Calculated properties

According to BLYP+D3, Cs2PbZnBr6 (Pmm2) has a hole conductivity effective mass (directional harmonic mean) of 0.332 m_e.
At the GGA-PBE level, MnO2 (#102) (under biaxial strain of -1% in the (001) plane) shows a hole conductivity effective mass (directional harmonic mean) of 2.112 m_e, a maximum local spin moment of 2.509 μ_B, a total energy per atom referenced to zero strain of 2.407 meV per atom and an average of the two in-plane principal stresses (tension taken as positive) of -3.786 GPa. When unstrained MnO2 (rutile, P42/mnm) is measured, the ordered moment is 2.34 μB (for Mn, neutron scattering).
At the PW91 level, LiBS2 (R3m) (at 4 GPa) shows a hole conductivity effective mass (directional harmonic mean) of 0.800 m_e.
According to LDA, MgZnCl4 (P-4m2) (+1% uniaxial strain along [110]) (remark: doubtful) has a hole conductivity effective mass (directional harmonic mean) of 1.599 m_e.
According to r²SCAN, MgCd2ZnO4 (P3m1) has a hole conductivity effective mass (directional harmonic mean) of 0.724 m_e.
At the PBEsol+D3(BJ) level, ordered CdSe0.25S0.75 (#215) shows a hole conductivity effective mass (directional harmonic mean) of 0.232 m_e.
According to LDA, B6N5As (#155) has a hole conductivity effective mass (directional harmonic mean) of 0.429 m_e.
According to rev-vdW-DF2, ordered PbS0.25Se0.75 (#6) (external pressure of 2 GPa) (remark: doubtful) has a hole conductivity effective mass (directional harmonic mean) of 0.209 m_e.
At the GLLB-SC level, 8H-ZnS (#186) (under biaxial strain of -2% in the (0001) plane) shows a hole conductivity effective mass (directional harmonic mean) of 0.480 m_e. When unstrained ZnS (wurtzite, P63mc) is measured, the hole mass is 0.6 m_e.
At the vdW-DF2 level, ordered W0.5Mo0.5O3 (#38) (external pressure of 6 GPa) (remark: doubtful) shows a hole conductivity effective mass (directional harmonic mean) of 1.583 m_e.
According to GGA-PBE, CsTlAs2F12 (#2) (under biaxial strain of -2.4% in the (001) plane) (remark: doubtful) has a hole conductivity effective mass (directional harmonic mean) of 7.468 m_e.
According to GGA-PBE, YAlO3 (#140) (remark: doubtful) has a hole conductivity effective mass (directional harmonic mean) of 2.056 m_e.
At the GGA-PBEsol level, Ba2BiTaO6 (#148) (under biaxial strain of -2% in the (0001) plane) shows a hole conductivity effective mass (directional harmonic mean) of 0.403 m_e.
At the GLLB-SC level, KCsClI (P4/mmm) (at 1 GPa) (remark: doubtful) shows a hole conductivity effective mass (directional harmonic mean) of 1.067 m_e.
According to r²SCAN, Ge2ZrTiO8 (#3) (under biaxial strain of -0.75% in the (001) plane) (remark: doubtful) has a hole conductivity effective mass (directional harmonic mean) of 3.264 m_e.
According to GGA-PBEsol, rock-salt AgCl (Fm-3m) (+1.5% uniaxial strain along [110], other dimensions held) (remark: doubtful) has a hole conductivity effective mass (directional harmonic mean) of 0.656 m_e.